revPBE+D3 run on Ga7P5As2 [R3m], +3% biaxial strain in the (10-10) plane finished: computed electronic band gap = 0.63 eV
DFT (r2SCAN) run on ordered Ge0.5Si0.5O2 [No. 14], +2.25% [001] uniaxial strain finished: maximum first-shell Ge–neighbour separation r_max = 1.897 Å, mean transverse strain ε_trans = -0.594 %
WC run on CsPbClBr2 [P4/mmm], at 1 GPa finished: volume = 37.8 Å3/atom
PBE+D3(BJ) run on Cd2AsPTe6 [No. 157] finished: volume = 29.7 Å3/atom
DFT (PBE) run on AgCuS2 [No. 14], -2.4% biaxial strain parallel to (001) finished: volume = 19.4 Å3/atom
SCAN run on LiVC2O6 [No. 155] finished: computed electronic band gap = 0.00 eV
DFT (PBE) run on anatase-type SnO2 [No. 141] finished: volume = 14.1 Å3/atom [measured: SnO2 (P42/mnm): volume = 11.92 Å³/atom (diffraction)]
SevenNet-l3i5+D3(BJ) (machine-learned potential) run on InGaO3 [R-3] finished: volume = 11.4 Å3/atom [measured: InGaO3 (P63/mmc): volume = 11.42 Å³/atom (diffraction)]
PET-OMat-S (machine-learned potential) run on Ti4Pt3CoSi8 [No. 6] (remark: without LO-TO splitting) finished: highest Γ-point phonon frequency = 435 cm^-1
PET-OMat-S (machine-learned potential) run on NiAs-type CrSb [No. 194], +2.4% biaxial strain parallel to (10-10) finished: volume = 21.1 Å3/atom [measured: unstrained CrSb (P63/mmc): volume = 19.88 Å³/atom (diffraction)]
DFT (PBE) run on Ni3VCrSb4 [No. 194] finished: total magnetic moment per atom = 0.00 μB/atom
DFT (PBE) run on Y3Sc2InN6 [No. 156], +1% biaxial strain parallel to (0001) finished: out-of-plane strain ε⊥ for the (0001) orientation = -0.494 %
DFT (r2SCAN) run on ordered PbHf0.5Ti0.5O3 [No. 107], P = 2.5 GPa (remark: without LO-TO splitting) finished: highest Γ-point phonon frequency = 834 cm^-1
DFT (PBE) run on ZrNbC2 [No. 166] finished: N(E) within ~0.2 eV of EF = 0.322 states/eV per atom, mean Fermi speed = 6.241 10⁵ m/s
WC run on Mn2CoNi [No. 47], +0.75% biaxial strain parallel to (100) finished: N(E) within ~0.4 eV of EF = 1.310 states/eV per atom, degree of spin polarisation around EF = -5.81 %, largest on-site spin moment = 2.493 μ_B
hybrid DFT (HSE06) run on trigonal Te [No. 152], -1% biaxial strain parallel to (10-10) finished: computed electronic band gap = 0.38 eV [measured: unstrained Te (P3121): band gap = 0.34 eV (bulk)]
DFT (PBE) run on WMoCo6 [P-6m2], -0.8% biaxial strain in the (11-20) plane finished: volume = 11.4 Å3/atom
SevenNet-l3i5 (machine-learned potential) run on ScGaN2 [R-3m], +3% uniaxial strain along [11-20], other dimensions held finished: strain energy = 9.671 meV atom⁻¹, stress along the uniaxial loading direction (positive for tension) = 9.262 GPa
DFT (PBEsol) run on GeSi2N4 [Pm] finished: smallest first-neighbour distance of silicon = 1.723 Å, maximum first-shell Si–neighbour separation r_max = 1.763 Å
GFN1-xTB (tight binding) run on CuPt-ordered GaP0.5As0.5, -1.5% [0001] uniaxial strain finished: volume = 23.0 Å3/atom
DFT (PBE) run on PdAu7 [No. 65], -3% [100] uniaxial strain finished: N(E) within ~0.2 eV of EF = 0.323 states/eV per atom
DFT (PBEsol) run on Ni4GeSi3 [P21] finished: volume = 12.1 Å3/atom
DFT (PBEsol) run on Mg4Zn3O7 [No. 166], R-3m ordered phase, 43% dissimilar pairs finished: unit-cell edge length a = 3.003 Å, lattice constant c = 51.17 Å, theoretical density = 5.055 g/cc, nearest-neighbor distance averaged over all atoms = 2.109 Å
DFT (PBEsol) run on ordered InP0.375As0.25Sb0.375 [No. 6], +3% biaxial strain parallel to (100) finished: unit-cell edge length a = 7.452 Å, unit-cell edge length b = 8.980 Å, lattice constant c = 7.796 Å, theoretical density = 5.178 g/cc, nearest-neighbor distance averaged over all atoms = 2.642 Å, smallest first-neighbour distance of indium = 2.566 Å